Computed values

With r²SCAN+rVV10, we obtain for K3Rh6Ge2Sb4 [I4/mmm] a net magnetization of 0.00 μ_B/atom.

Calculations on D4 silver antimony telluride with DFT-PBE yield a mass per unit volume of 7.03 g/cm3, an energy above the lowest-energy combination of other phases of 16 meV per atom, a cohesive energy (E_coh) of 2.60 eV atom⁻¹ and an electronic density of states at the Fermi level N(EF) of 0.26 per eV per atom. Experiment gives AgSbTe2 (Fm-3m) a density of 7.12 g/cm³ (composition possibly Ag19Sb29Te52).

With DFT-r2SCAN, we obtain for Nb₆Al₃O₁₁ [P3̄m1] a cell volume per atom of 11.2 A^3/atom.

Calculations on V₂Mg₂Cu₃O₁₀ [P3̄m1] with DFT-r2SCAN yield a cell volume per atom of 17.4 A^3/atom.

Calculations on Y₂C₆Sb [P3̄m1] with r²SCAN+rVV10 yield a cell volume per atom of 14.1 A^3/atom.

Calculations on palladium(II) chloride (PdCl₂) [C2/m] with r²SCAN+rVV10 yield a calculated direct band gap of 1.11 eV.

With DFT-r2SCAN, we obtain for Ta₄UC₅ [I4/m] a cell volume per atom of 11.9 A^3/atom.

Calculations on TlAs [C2/m] with r²SCAN+rVV10 yield a heat of formation of 0.00 eV atom⁻¹.

With DFT-HSE06, we obtain for MgNiO₂HF [P3m1] a net magnetization of 0.00 μ_B/atom.

Calculations on Fe₄Mn₂LiS₈ [P4̄2m] with DFT-r2SCAN yield a mass per unit volume of 3.23 g/cm3, a cohesive energy (E_coh) of 4.12 eV atom⁻¹ and an electronic density of states at the Fermi level N(EF) of 0.367 per eV per atom.

Calculations on Ca6YIr2 [C2/c] with DFT-PBE yield a mass per unit volume of 4.24 g/cm3, an energy above the lowest-energy combination of other phases of -9 meV per atom, a cohesive energy (E_coh) of 3.72 eV atom⁻¹ and an electronic density of states at the Fermi level N(EF) of 0.59 per eV per atom.

Calculations on HfMnSr₂O₆ [I4/m] with r²SCAN+U yield a calculated bandgap of 2.31 eV.

With DFT-HSE06, we obtain for Sn₄Pb₃In₂Cs₆ [P1] a calculated bandgap of 1.12 eV.

With r²SCAN+U, we obtain for LT-lithium cobalt oxide a heat of formation of -1.70 eV atom⁻¹. When LiCoO2 (R-3m) is measured, the formation enthalpy is -678.1 kJ/mol (powder, 298 K, high-temperature oxide melt drop solution calorimetry).

Calculations on Be₂Os₂RuV₃ [C2] with DFT-PBE yield a mass per unit volume of 10.91 g/cm3, an energy above the lowest-energy combination of other phases of 14 meV per atom, a cohesive energy (E_coh) of 6.19 eV atom⁻¹ and an electronic density of states at the Fermi level N(EF) of 0.46 per eV per atom.

Calculations on ReMg₄N₅ [I4] with DD-r²SCANH with spin-orbit coupling yield an excess of the smallest direct bandgap over the fundamental bandgap at the DD-r2SCANH level of 0.07 eV.

Calculations on LiMnSi2O6 [C2/c] with r²SCAN+U+rVV10 yield a heat of formation of -2.73 eV atom⁻¹.

Calculations on Ba₅B₂O₆Te₂ [P6̄m2] with DFT-PBE yield a heat of formation of -2.42 eV atom⁻¹.

With r²SCAN+U, we obtain for chromium arsenate (CrAsO₄) [Pnma] (remark: the magnetic order is undecided) a maximum local moment m_max of 2.41 μB, a saturation magnetisation μ_0M_s of 0.52 T and an energy of the lowest non-ferromagnetic order relative to the ferromagnetic state of -0.3 meV per magnetic atom.

Calculations on MoK₂F₆ [P3̄m1] with r²SCAN+U yield a cell volume per atom of 15.1 A^3/atom.

With HSEsol, we obtain for ThTe₂Se [Cmcm] a net magnetization of 0.00 μ_B/atom.

With DFT-r2SCAN, we obtain for Ti3Ta6C7Br2 [P3m1] a mass per unit volume of 10.35 g/cm3, an energy above the lowest-energy combination of other phases of 37 meV per atom, a cohesive energy (E_coh) of 7.43 eV atom⁻¹ and an electronic density of states at the Fermi level N(EF) of 0.27 per eV per atom.

Calculations on RuCs₂H₅ [C2/m] with DFT-HSE06 yield a calculated bandgap of 2.58 eV.

With DFT-PBE, we obtain for Nb₅C₄S [R3m] a cell volume per atom of 13.4 A^3/atom.